{"compound": "rock-salt SrS", "space_group": "Fm-3m", "method": "PBE", "V/N [Å3/atom]": 28.1, "experiment": "volume 27.27 Å³/atom (diffraction)"}
{"compound": "Li2O", "space_group": "Fm-3m", "method": "PBEsol", "direction-averaged lattice contribution to the thermal conductivity at 300 K [W/(m K)]": 21.22, "directionally averaged lattice thermal conductivity at 300 K without isotope scattering [W/(m K)]": 21.93}